First-principles data

Calculations on a film with its surfaces parallel to the (112̄0) planes of NaCrSe₂ (thickness ≈ 8 Å, indices referred to the ordered cell, Ag substituted for the outermost Na) with PBE (remark: doubtful: the gap is so narrow that the bands may be crossed or inverted) yield a calculated band gap of 0.1 eV.
With HSE06@PBE, we obtain for orthorhombic Li₃PS₂Se₂(110) (Fmm2, no. 42) (film thickness 11.6 Å) (remark: doubtful: the step to a band edge, which was taken from another method's bands, may not hold here) a calculated band gap of 3.2 eV.
With HSE06@PBE, we obtain for monoclinic K₄AgAuBiSb (Cm, no. 8) a calculated band gap of 1.6 eV.
Calculations on cubic WMn₂Sn(110) (Fm3̄m, no. 225) (film thickness 4.3 Å) with r²SCAN (remark: doubtful) yield a calculated band gap of 0.0 eV.
Calculations on a two-dimensional structure of 2H-tungsten(IV) telluride (4L) with HSE06@PBE yield a calculated band gap of 1.3 eV. As measured, WTe2 (Pmn21) has a band gap of 0.07 eV (nanostructure, 1 layer, micro-focus laser ARPES at 30-40 K).
Calculations on a two-dimensional structure of rhombohedral ordered In₀.₅Ga₀.₅Se₀.₅Te₀.₅ (R3m, no. 160) (3L) with PBE+D3(BJ) (remark: doubtful: the gap is so narrow that the bands may be crossed or inverted) yield a calculated band gap of 0.1 eV.
With HSE06@PBE, we obtain for the (11-20) surface of Ga2AlP2As (P3m1) (3.9 Å film) a calculated band gap of 2.6 eV.
Calculations on orthorhombic SnGeSi₄(100) (Imm2, no. 44) (4.0 Å thick hydrogen-passivated film) with HSE06@PBE yield a calculated band gap of 2.3 eV.